DFT results

Crystal & Space group & System & Theory & Remark & Result & measured \\
\hline
W2B2C & Imm2 & - & DFT-r2SCAN & - & average distance from C to the nearest atom 1.664 Å & - \\
rutile-type silica & - & - & revTPSS & doubtful: it includes the strain energy of another functional's geometry & heat of formation -2.75 eV atom⁻¹ & formation enthalpy -874.4 kJ/mol (stishovite, 298 K) \\
RhAgTe4 & P2/m & Cu_Ag, 1 of 4 replaced & DFT-HSE06 & doubtful: it includes the strain energy of another functional's geometry & substitution energy -0.19 eV & - \\
Mg2YSnN & P4/mmm & neutral Y vacancy, 30-atom cell & BEEF-vdW & - & density of electronic states g(E) within roughly 0.4 eV on either side of the Fermi level 0.309 states/eV per atom & - \\
NiNb2S6 & C2/m & neutral V_S (next to 2 Nb and 1 Ni), 27-atom supercell & DFT-r2SCAN & - & density of electronic states g(E) within roughly 0.4 eV on either side of the Fermi level 0.249 states/eV per atom & - \\
Pt2SnBi & P-6m2 & - & DFT-PBEsol & - & heat of formation -0.40 eV atom⁻¹ & - \\
Pd4Bi4Te3Se & R3 & - & PET-MAD-S 1.6 (machine-learned potential) & - & G_Hill 27.85 GPa; Hill Young's modulus E_H 74.17 GPa; largest normal-mode wavenumber at the simulation cell's Brillouin-zone center 162.4 cm-1; mixing energy relative to PdBiSe and PdBiTe in the P213 structure 6.909 meV/atom; Poisson's ratio (Voigt–Reuss–Hill average) 0.332; polycrystalline longitudinal elastic wave velocity v_l 3.396 km/s & - \\
ScAgTe2 & P2/m & neutral Te vacancy (site 2 of 2), 32-atom cell & DFT-r2SCAN & - & calculated largest E_g near the Fermi energy 0.855 eV; calculated gap between the highest occupied and lowest unoccupied levels 0.855 eV & - \\
Ta5MoC5 & P1 & - & SOGGA & doubtful: it includes the strain energy of another functional's geometry & heat of formation -0.60 eV atom⁻¹ & - \\
Ca2SCl2 & R-3m & O_S, 1 of 7 replaced & SevenNet-0 (machine-learned potential) & doubtful: it includes the strain energy of another functional's geometry & substitution energy -0.77 eV & - \\
MnFe14Ge & Cmmm & neutral Ge_Fe (site 4 of 6), supercell size: 32 atoms, reference: pure elements & DFT-PBEsol & - & energy of formation -0.58 eV & - \\
U2Rh2In & P4/mbm & Pt_Rh, 25% Pt substitution & DFT-HSE06 & - & density of electronic states g(E) within roughly 0.4 eV on either side of the Fermi level 0.601 states/eV per atom; spin polarisation near the Fermi level 15.84 %; cell spin magnetic moment 9.026 μB; maximum site-projected spin moment 2.034 μB & - \\
Hf5CuZn4 & P4/mmm & (101) surface, 9.5 Å film & DFT (LDA) & - & density of electronic states g(E) within roughly 0.2 eV on either side of the Fermi level 0.998 states/eV per atom & - \\
Nb5Mn4Ru & P4/mmm & - & DFT-PBEsol & - & single-crystal elastic constant C33 428.6 GPa; single-crystal elastic constant C44 65.20 GPa; Poisson's ratio (Voigt–Reuss–Hill average) 0.336; polycrystalline longitudinal elastic wave velocity v_l 6.301 km/s; polycrystalline transverse sound velocity 3.133 km/s; elastic Debye temperature θ_D 432.3 K & - \\
MgSnAt4 & C2/m & - & DFT (LDA) & - & cell volume per atom 38.8 Å^3/atom & - \\
SnGe2Si5 & P3m1 & P_Si (site 4 of 10), 1 of 30 replaced & DFT (LDA) & doubtful: it includes the strain energy of another functional's geometry & substitution energy 0.25 eV & - \\
Pt4Pd3(010) surface & Immm & 7.8 Å thick layer & HISS & - & E_vac − E_F 5.55 eV & - \\
alpha-PbO2-type tin dioxide & Pbcn & As_O, 1 of 16 replaced & r2SCAN+D3(BJ) & - & calculated largest E_g near the Fermi energy 0.691 eV; calculated gap between the highest occupied and lowest unoccupied levels 0.000 eV & SnO2 (Pbcn): band gap 3.74 eV (film, optical transmission) \\
CrMo3C2N2(11-20) surface & P3m1 & 7.0 Å thick layer & DFT-PBEsol & - & E_vac − E_F 4.21 eV & - \\
Hf4BN3 & Pm-3m & neutral V_N, 32-atom supercell & DFT-r2SCAN & - & average outward displacement of the defect's nearest neighbors 0.068 Å; largest host-atom relaxation distance 0.080 Å & - \\
Ba2AgO3 & Immm & Sb substituting for Ag, 1 in 5 & DFT-HSE06 & - & substitution energy -2.59 eV & - \\
cubic double perovskite strontium aluminum niobate & - & Na_Nb, 1 of 4 replaced & r2SCAN+rVV10 & - & substitution energy 13.77 eV & - \\
Li2ReBr6 & P-31m & - & DFT-PBEsol & not the ground state; doubtful: it includes the strain energy of another functional's geometry & heat of formation -1.02 eV atom⁻¹ & - \\
Au2SnSb2 & R-3m & neutral V_Au, 35-atom supercell & DFT-PBEsol & - & density of electronic states g(E) within roughly 0.4 eV on either side of the Fermi level 0.488 states/eV per atom & - \\